First-principles data

Compound, Space group, System, lab value, Method, Result
TlYO3, Ibca, -, -, DFT-r2SCAN, energy of formation -2.3 eV/atom
AgPbBi3Te3(100) surface, No. 221, -, -, r2SCAN+rVV10, surface energy 0.5 J/m2
Zr4N3Cl2, No. 164, -, -, DFT (LDA), bulk modulus 75 GPa
CsRb2InAs2, No. 72, temperature: 300, -, r2SCAN+rVV10, lattice thermal conductivity in its best direction at 300 K by the Boltzmann equation in r2SCAN 0.64 W/(m K); mean lattice thermal conductivity with one isotope of each element at 300 K by the Boltzmann equation in r2SCAN 0.49 W/(m K); share of the heat-carrying phonons' scattering that is by four-phonon collisions at 300 K by the Boltzmann equation in r2SCAN 17.0 %; free path beyond which half of the heat is carried at 300 K by the Boltzmann equation in r2SCAN 4.2 nm; lattice thermal conductivity along a at 300 K by the Boltzmann equation in r2SCAN 0.47 W/(m K); lattice thermal conductivity along b at 300 K by the Boltzmann equation in r2SCAN 0.37 W/(m K)
CdZnS2, No. 122, -, -, HSE06+D3, theoretical band gap 2.7 eV
Sn5Se4S, No. 160, -, -, r2SCAN+rVV10, energy of formation -0.4 eV/atom
stibioclaudetite (SbAsO3), No. 14, -, -, a fit to the RPA's screening (on r2SCAN's bands), inverse range of the screening 1.30 Å⁻¹
TlSrSb3Si2O13, No. 162, -, -, rev-vdW-DF2, volume 16 Å³/atom
Mg4Hg2Si(112) surface, No. 123, -, -, DFT-r2SCAN, surface energy 0.7 J/m2
WReB4, Pmm2, -, -, DFT-r2SCAN, density 12.28 g/cm³; energy above competing phases 43 meV/atom; cohesive energy 7.08 eV/atom; states at Fermi level 0.28 per eV per atom
Pd4CuH2, No. 71, -, -, DFT-r2SCAN, shear modulus 38 GPa; Young's modulus 106 GPa
Sc5SiS4, No. 87, spin-orbit: if heavy, -, "phonons alone in r2SCAN, at 300 K", "phonon-limited resistivity at 300 K in r2SCAN, with any correction for spin-orbit coupling 22.01 μΩ cm; mean free path of electrons at 300 K in r2SCAN, with any correction for spin-orbit coupling 6.5 nm"
GeAs3, No. 166, -, -, DFT-r2SCAN, "spin polarisation of the current, negative for the minority spin 0.00 %; lowest plasma frequency of any direction 4.24 eV; highest plasma frequency of any direction 4.81 eV; resistivity times mean free path 22.2 10⁻¹⁶ Ω m²; resistivity times mean free path, along the best axis 18.4 10⁻¹⁶ Ω m²; resistivity times mean free path, along the worst axis 24.7 10⁻¹⁶ Ω m²"
Zn2W3O8, No. 198, -, -, Boltzmann equation in r2SCAN+U, "share of the lattice thermal conductivity that is tunnelling between modes at 300 K by the Boltzmann equation in r2SCAN+U 4.55 %; ratio of the best direction's lattice thermal conductivity to the worst's at 300 K by the Boltzmann equation in r2SCAN+U 1.00; lattice thermal conductivity in its worst direction at 300 K by the Boltzmann equation in r2SCAN+U 7.31 W/(m K); mean width of the phonons, as a share of their frequency, at 300 K by the Boltzmann equation in r2SCAN+U 1.14 %; mean lattice thermal conductivity in r2SCAN+U at 300 K 7.30 W/(m K)"
MgAl2HfN4, No. 7, -, -, DFT-r2SCAN, shear modulus 82 GPa; Young's modulus 211 GPa
GdLuO3, Pba2, -, -, DFT-r2SCAN, free path beyond which half of the heat is carried at 300 K by the Boltzmann equation in r2SCAN 145.1 nm; share of the heat-carrying phonons' scattering that is by four-phonon collisions at 300 K by the Boltzmann equation in r2SCAN 2.3 %
La6MgIn, No. 187, -, -, DFT-r2SCAN, density 6.03 g/cm³; energy above competing phases 18 meV/atom; cohesive energy 3.68 eV/atom; states at Fermi level 1.16 per eV per atom
B1 AgCl, -, -, volume 21.33 Å³/atom (diffraction), DFT-r2SCAN, volume 21 Å³/atom
Ca2Nb2O7, No. 33, -, -, DFT-r2SCAN, net moment 0.0 μB/atom
BiMgSiF9, No. 161, -, -, rev-vdW-DF2, volume 13 Å³/atom
Si2OS3, No. 5, -, -, r2SCAN+D4, volume 20 Å³/atom
Li5B3C11F2, No. 143, "start: r²SCAN, carriers: electrons", -, "G0W0 from r2SCAN, with spin-orbit coupling where it matters, at 300 K", density-of-states mass of the electrons by G0W0 0.93 mₑ
Cu2CdSiSe4, No. 31, -, -, DFT-r2SCAN, "least Grüneisen parameter of a zone-centre line above 50 cm⁻¹ -0.36; highest zone-centre line's Grüneisen parameter 1.07; highest zone-centre line's slope with pressure 6.67 cm⁻¹ per GPa; highest vibration at Γ, without the longitudinal shift 412 cm⁻¹; highest Raman-active line's slope with pressure 6.67 cm⁻¹ per GPa; bulk modulus under hydrostatic pressure 66 GPa"
Y2AlMoO6, P21/c, -, -, r2SCAN+U, largest atomic moment 1.70 μB; magnetisation 0.00 T; lead of parallel spins over the best other order -1 meV per magnetic atom
WAlGe, No. 43, -, -, DFT-r2SCAN, net moment 0.0 μB/atom
RhIrSe3(111) surface, No. 14, -, -, r2SCAN+rVV10, surface energy 1.2 J/m2
Sc3SiN2, No. 194, -, -, DFT-r2SCAN, theoretical band gap 0.0 eV
Ag2NOF7(001) surface, No. 5, -, -, r2SCAN+rVV10, ionization energy 8.9 eV
4H-SnS2, P63mc, -, SnS2 (P-3m1): formation enthalpy -154 kJ/mol (298 K), HSE06+D3, energy of formation -0.5 eV/atom
chalcopyrite CuBSe2, -, -, -, HSEsol, energy of formation -0.3 eV/atom
Sc4GaS3(100) surface, No. 139, -, -, DFT-r2SCAN, work function 3.5 eV
Lu2Sc2Ag3Al, No. 115, -, -, DFT-PBEsol, bulk modulus 85 GPa